DFT results

* Ca$_2$Bi$_2$O$_7$ (Imma), Zr incorporated on the Bi sublattice (Zr$_\text{Bi}$) (site 1 of 2), 1/8 substitution: HISS computed largest energy gap near the Fermi level 1.264 eV, computed gap between the highest occupied and lowest unoccupied levels 0.620 eV, net spin magnetisation per cell 1 μB, largest atomic spin magnetic moment 0.445 μB
* Ba2BiTaO6 (R-3), Ga substituting for Bi, 1 in 4: HSE06 computed largest energy gap near the Fermi level 3.299 eV, computed gap between the highest occupied and lowest unoccupied levels 3.299 eV [lab value: Ba2BiTaO6 (R-3): band gap = 3.2 eV (film, 40 nm, optical absorption)]
* orthorhombic CdP$_2$, Li incorporated on the P sublattice (Li$_\text{P}$) (site 1 of 2), 1/16 substitution: GW (G0W0 from r2SCAN) computed largest energy gap near the Fermi level 1.518 eV, computed gap between the highest occupied and lowest unoccupied levels 1.518 eV [lab value: undoped CdP2 (P43212): band gap = 2.02 eV (single crystal, 293 K)]
* KCuH$_2$ (I-42d): MS1 computed largest energy gap near the Fermi level 2.498 eV, computed gap between the highest occupied and lowest unoccupied levels 2.498 eV
* KAlS$_2$ (C2), Zn incorporated on the Al sublattice (Zn$_\text{Al}$) (site 2 of 2), 1/8 substitution: LDA computed largest energy gap near the Fermi level 2.747 eV, computed gap between the highest occupied and lowest unoccupied levels 0.000 eV
* ordered Mg$_{0.2}$Hg$_{0.8}$Te (R3m): B1WC computed largest energy gap near the Fermi level 0.300 eV, computed gap between the highest occupied and lowest unoccupied levels 0.300 eV
* cordierite (Mg$_2$Al$_4$Si$_5$O$_{18}$): evGW0@r2SCAN computed largest energy gap near the Fermi level 8.260 eV, computed gap between the highest occupied and lowest unoccupied levels 8.260 eV
* In$_3$Al$_3$P$_5$Sb (Pm), Ga incorporated on the In sublattice (Ga$_\text{In}$) (next to 4 P), 1/6 substitution: HSE06 computed largest energy gap near the Fermi level 0.803 eV, computed gap between the highest occupied and lowest unoccupied levels 0.803 eV
* ordered Hf$_{0.5}$Ti$_{0.5}$O$_2$ (Pnc2), neutral vacant Ti site (Va$_\text{Ti}$), supercell of 24 atoms: RS-DDH computed largest energy gap near the Fermi level 2.153 eV, computed gap between the highest occupied and lowest unoccupied levels 2.153 eV, net spin magnetisation per cell 4 μB, largest atomic spin magnetic moment 0.791 μB [lab value: Hf0.5Ti0.5O2 (orthorhombic, Pbcn): optical gap = 3.42 eV (nanostructure, nanocrystalline sputtered film, allowed indirect transition, optical transmission)]
* Co$_2$TeO$_3$Cl$_2$, nanosheet: HSE06 computed largest energy gap near the Fermi level 2.991 eV, computed gap between the highest occupied and lowest unoccupied levels 2.991 eV, largest atomic spin magnetic moment 2.684 μB
* Sn4Ge4SSe7 (Pm), neutral Sn vacancy (site 3 of 3), 32-atom cell: HSE06 computed largest energy gap near the Fermi level 0.588 eV, computed gap between the highest occupied and lowest unoccupied levels 0.588 eV
* ordered GeS$_{1.5}$Se$_{0.5}$ (Cm), P incorporated on the S sublattice (P$_\text{S}$) (site 2 of 3), 8.33% P-doped: optB88-vdW (remark: doubtful) computed largest energy gap near the Fermi level 0.598 eV
* wolframite-type ZnWO$_4$, Cu incorporated on the W sublattice (Cu$_\text{W}$), 1/4 substitution: r2SCANh computed largest energy gap near the Fermi level 1.774 eV, computed gap between the highest occupied and lowest unoccupied levels 1.063 eV, net spin magnetisation per cell 3 μB, largest atomic spin magnetic moment 0.971 μB
* Al$_4$NP$_2$As (Pmm2), neutral vacant N site (Va$_\text{N}$), supercell of 32 atoms: DD-r2SCANH (remark: doubtful: the run may have ended in a false, metastable or unconverged electronic or spin state) computed largest energy gap near the Fermi level 0.962 eV, computed gap between the highest occupied and lowest unoccupied levels 0.000 eV, net spin magnetisation per cell 0.500 μB, largest atomic spin magnetic moment 0.070 μB
* Cs2MnBr6 (Fm-3m), Nb substituting for Mn, 1 in 4: r²SCAN computed largest energy gap near the Fermi level 0.530 eV, computed gap between the highest occupied and lowest unoccupied levels 0.000 eV
* Tl$_2$Sn$_2$S$_3$ (C2/c), neutral vacant Sn site (Va$_\text{Sn}$), supercell of 28 atoms: HSE06 computed largest energy gap near the Fermi level 1.205 eV, computed gap between the highest occupied and lowest unoccupied levels 1.205 eV
* trirutile-type MgTa$_2$O$_6$: HSE06 computed largest energy gap near the Fermi level 4.458 eV, computed gap between the highest occupied and lowest unoccupied levels 4.458 eV [lab value: band gap = 4.28 eV (absorption edge in optical transmission)]
* Cd2HgS3 (P63mc), neutral S-on-Hg antisite, 36-atom cell: vdW-DF-cx computed largest energy gap near the Fermi level 0.526 eV, computed gap between the highest occupied and lowest unoccupied levels 0.526 eV
* zincblende ZnS (F-43m), Ta incorporated on the Zn sublattice (Ta$_\text{Zn}$), 1/27 substitution: HSE06 (remark: doubtful: the k-mesh, or the interpolation on it, may be too coarse) computed largest energy gap near the Fermi level 1.641 eV, net spin magnetisation per cell 3 μB, largest atomic spin magnetic moment 1.128 μB [lab value: undoped ZnS (sphalerite, F-43m): band gap = 3.6 eV]
* MgCd$_6$ZnSe$_8$ (I-4m2), As incorporated on the Se sublattice (As$_\text{Se}$) (next to 3 Cd and 1 Mg), 1/16 substitution: HSE06 (remark: doubtful) computed largest energy gap near the Fermi level 0.714 eV, net spin magnetisation per cell 1 μB, largest atomic spin magnetic moment 0.283 μB
* ZnBi$_2$F$_{12}$, neutral vacant F site (Va$_\text{F}$) (site 1 of 6) in a sheet, supercell of 30 atoms: PBEsol computed largest energy gap near the Fermi level 3.812 eV, computed gap between the highest occupied and lowest unoccupied levels 0.000 eV
* NbW$_4$S$_5$Se$_5$, Br incorporated on the Se sublattice (Br$_\text{Se}$) (site 1 of 5) in a sheet, 1/10 substitution: HSE06 computed largest energy gap near the Fermi level 1.738 eV, computed gap between the highest occupied and lowest unoccupied levels 0.000 eV
* HgZn$_3$S$_3$Se (P3m1): HSE12 computed largest energy gap near the Fermi level 1.766 eV, computed gap between the highest occupied and lowest unoccupied levels 1.766 eV
* tetragonal LiYF$_4$: r2SCAN0 computed largest energy gap near the Fermi level 11.54 eV, computed gap between the highest occupied and lowest unoccupied levels 11.54 eV [lab value: optical gap = 10.7 eV (single crystal, reflection spectra)]
* LaZnF$_5$ (C2/c), neutral vacant La site (Va$_\text{La}$), supercell of 28 atoms: r2SCAN+D3(BJ) computed largest energy gap near the Fermi level 5.745 eV, computed gap between the highest occupied and lowest unoccupied levels 0.000 eV
* RbPb$_2$Br$_5$ (Fmmm), In incorporated on the Pb sublattice (In$_\text{Pb}$), 1/8 substitution: PBEsol computed largest energy gap near the Fermi level 1.665 eV, computed gap between the highest occupied and lowest unoccupied levels 0.100 eV [lab value: undoped RbPb2Br5 (tetragonal layered, I4/mcm): optical gap = 3.51 eV (powder, optical absorption spectroscopy)]
* Zr2PtS6 (P-3m1), Bi substituting for Pt, 1 in 4: LDA computed largest energy gap near the Fermi level 0.371 eV, computed gap between the highest occupied and lowest unoccupied levels 0.000 eV
* Mg$_2$ZrTiN$_4$ (P2/m): r²SCAN computed largest energy gap near the Fermi level 0.913 eV, computed gap between the highest occupied and lowest unoccupied levels 0.913 eV
* AgAlTe2 (I-42d), Hf substituting for Al, 1 in 10: r2SCAN50 (remark: doubtful) computed largest energy gap near the Fermi level 3.694 eV [lab value: undoped AgAlTe2 (I-42d): band gap = 2.27 eV]
* UPb$_2$TeO$_8$ (P2$_1$/c), neutral vacant O site (Va$_\text{O}$) (site 1 of 4), supercell of 24 atoms: mTASK computed largest energy gap near the Fermi level 1.449 eV, computed gap between the highest occupied and lowest unoccupied levels 1.449 eV
* lithium niobite (LiNbO$_2$), Ru incorporated on the Nb sublattice (Ru$_\text{Nb}$), 1/8 substitution: optB88-vdW computed largest energy gap near the Fermi level 0.717 eV, computed gap between the highest occupied and lowest unoccupied levels 0.000 eV
* InGa4Al3As8 (Pm): LAK computed largest energy gap near the Fermi level 1.498 eV, computed gap between the highest occupied and lowest unoccupied levels 1.498 eV